crystal & symmetry & case & method & result & expt. \\
\hline
clinopyroxene CaMgSi$_{2}$O$_{6}$ & - & (001)-plane biaxial strain: -1% & r²SCAN & unit cell dimension a 9.653 Å; b-axis lattice constant 8.821 Å; unit-cell parameter c 5.269 Å; theoretical density 3.326 g/cm^3; mean distance to the closest neighbouring atom 1.726 Å; minimum first-shell distance around O 1.588 Å & CaMgSi2O6 (C2/c): a = 9.752, b = 8.926, c = 5.248 Å (powder XRD, on the paper's own axes); unstrained CaMgSi2O6 (diopside, C2/c): density = 3.277 g/cm³ (298 K, X-ray diffraction) \\
HfSnS4 & - & sheet & GGA-PBEsol & unit cell dimension a 3.609 Å; b-axis lattice constant 6.336 Å; mean distance to the closest neighbouring atom 2.537 Å; height difference Δz between the highest and lowest atoms 2.922 Å & - \\
Li4PCl & R-3m & -3% biaxial strain in the (0001) plane & GGA-PBEsol & unit cell dimension a 4.058 Å; unit-cell parameter c 21.32 Å; theoretical density 1.543 g/cm^3; mean distance to the closest neighbouring atom 2.406 Å; minimum first-shell distance around Cl 2.638 Å; longest Cl bond length in the first coordination shell 2.638 Å & - \\
HgCrO$_{3}$ & P4/mbm & - & PBE+U & unit cell dimension a 5.556 Å; unit-cell parameter c 3.753 Å & - \\